fluorite-type CoSi$_{2}$ (Fm$\bar{3}$m), pressure: 3 GPa | LDA | volume: 12 Å³/atom; vs measured: CoSi2 (Fm-3m) at ambient pressure: volume 12.87 Å³/atom (diffraction)
Al$_{5}$Mo (P6$_{3}$22), -1% uniaxial strain parallel to [0001] | GGA-PBEsol | volume: 15 Å³/atom; vs measured: unstrained Al5Mo (P6322): volume 15.43 Å³/atom (diffraction)